Computed values

Within r²SCAN, CuRbCs4Sb2 (space group R-3m, rhombohedral) (ε = +2% along [1-100], all other strain components zero) is found to have a calculated band gap of 1.00 eV. Within r²SCAN, PbFeC2O6 (space group R-3m) is found to have a formation energy of -1.44 eV/atom. SnPtRhSc (space group I-4m2, tetragonal) was studied in RPA@r2SCAN, where its formation energy equals -0.94 eV/atom. Measurements on unstrained BaRuO3 (R-3m) find a volume of 13.78 Å³/atom (diffraction). Within SevenNet-l3i5 (machine-learned potential), 9R-BaRuO3 (space group R-3m) (+0.75% uniaxial strain along [1-100]) is found to have a volume of 14.4 Å³/atom. Within GGA-PBEsol, Ni3Pt2Co3Fe8 (space group Amm2, orthorhombic) ((100)-plane biaxial strain: -1.6%) is found to have a density of states within about 0.4 eV of the Fermi level of 1.050 states/eV per atom, a spin polarisation near the Fermi level of -31.68 %, a largest spin moment on one atom of 2.646 μB, an energy relative to the unstrained cell of 6.813 meV/atom and a mean in-plane stress, positive in tension of -6.204 GPa. Within GGA-PBEsol, La4SSe5 (space group Immm) is found to have a formation energy of -1.95 eV/atom. Sc5Sb (space group Cmmm, orthorhombic) (at p = 0.5 GPa) was studied in r²SCAN, where its lattice constant a equals 4.439 Å, its lattice constant b equals 14.09 Å, its lattice constant c equals 4.478 Å, its density equals 4.110 g/cm³ and its mean distance to the nearest neighbour equals 3.144 Å. Within GGA-PBEsol, Mn2YB6 (space group Immm, orthorhombic) is found to have a density of states within about 0.2 eV of the Fermi level of 0.408 states/eV per atom, a spin polarisation near the Fermi level of 12.94 % and a largest spin moment on one atom of 0.585 μB. Within r²SCAN, WHfO4 (space group I-4m2, tetragonal) is found to have a volume of 12.5 Å³/atom. Within r²SCAN, Al4InAs4Sb (space group R3m, rhombohedral) ((0001)-plane biaxial strain: -0.5%) is found to have an electron effective mass of 0.11 m_e. B8 beryllium telluride (at p = 10 GPa) was studied in N12, where its volume equals 16.6 Å³/atom. SnInNiPd (space group P4mm, tetragonal) (ε = -3.6% along [001], all other strain components zero) was studied in r²SCAN, where its mean distance to the nearest neighbour equals 2.566 Å, its shortest distance from Pd to its first shell of neighbours equals 2.544 Å and its longest distance from Pd to its first shell of neighbours equals 3.027 Å. Within MACE-MPA-0 (machine-learned potential), NiCo3Rh8Mo4 (space group Cm, monoclinic) ((010)-plane biaxial strain: +1%) is found to have a volume of 13.8 Å³/atom. Within MACE-MPA-0 (machine-learned potential), Cu2HgAl2S5 (space group Cm) (Cm order with 53% unlike pairs) is found to have a formation energy of -0.61 eV/atom. BaCo3O4 (space group Cmmm) was studied in AM05, where its magnetic moment equals 0.55 μB/atom. Within r²SCAN, CdHf3C2 (space group P63/mmc, hexagonal) ((11-20)-plane biaxial strain: +0.8%) is found to have a calculated band gap of 0.00 eV. NiBaGe2 (space group Cmcm, orthorhombic) was studied in GGA-PBEsol, where its volume equals 21.0 Å³/atom. Sn2Au2YCa (space group P-3m1, trigonal) was studied in GGA-PBEsol, where its formation energy equals -0.78 eV/atom. La2NSF (space group C2/m, monoclinic) was studied in PET-MAD-S 1.6 (machine-learned potential), where its bulk modulus equals 56 GPa. Co4Pt3Ni (space group Immm) was studied in r2SCAN-L, where its magnetic moment equals 1.16 μB/atom. Within GW (G0W0 from r2SCAN), AgYBaSe3 (space group Cmcm, orthorhombic) is found to have a calculated smallest direct gap of 2.631 eV. Within TM, PtCo3Ni3Mn (space group P4mm, tetragonal) is found to have a magnetic moment of 1.34 μB/atom. Within PET-OMat-S (machine-learned potential), VTlAgF6 (space group F-43m, cubic) ((111)-plane biaxial strain: -1.5%) is found to have a volume of 18.1 Å³/atom. In5FeY (space group P4/mmm, tetragonal) was studied in HSE06, where its magnetic moment equals 0.00 μB/atom. ZnCuRhY3In3 (space group P-62c, hexagonal) was studied in MS-B86bl (remark: doubtful: it includes the strain energy of another functional's geometry), where its formation energy equals -0.62 eV/atom. YBO3 (space group R-3c) was studied in TASK, where its onset of strong absorption (10 per μm) equals 7.950 eV, its reflectance at 589 nm equals 6.415 %, its refractive index at 589 nm equals 1.678, its extinction coefficient at 589 nm equals 0.000, its refractive index at 193 nm equals 1.884 and its extinction coefficient at 193 nm equals 0.000. Within r²SCAN, Tl4C2SeS5 (space group C2, monoclinic) (remark: doubtful) is found to have a hole mass (harmonic mean over directions) of 1.343 m_e. Experimentally, IrSi (Pnma) has a volume of 13.99 Å³/atom (diffraction). iridium monosilicide (IrSi) (space group Pm-3m, cubic) was studied in WC, where its volume equals 13.3 Å³/atom. AlBa2SbO6 (space group Fm-3m, cubic) was studied in GGA-PBEsol, where its shear modulus (Hill average) equals 103.4 GPa, its Young's modulus (Hill average) equals 255.8 GPa, its elastic constant C11 equals 255.6 GPa, its elastic constant C12 equals 115.4 GPa, its elastic constant C44 equals 134.1 GPa and its Poisson's ratio (Hill average) equals 0.237. ordered Si0.5Sn0.5 (space group Cm, monoclinic) was studied in PET-OMat-S (machine-learned potential), where its volume equals 30.4 Å³/atom. As measured, MnB2 (P6/mmm) has a band gap of 0 eV (a metal, no gap). manganese diboride (MnB2) (space group R-3m, rhombohedral) was studied in LDA, where its calculated band gap equals 0.00 eV. Sb2AsTe (space group C2/m, monoclinic) (under +4.5% shear between [010] and [100]) was studied in r²SCAN, where its mean distance to the nearest neighbour equals 2.953 Å, its shortest distance from As to its first shell of neighbours equals 2.886 Å and its longest distance from As to its first shell of neighbours equals 3.074 Å.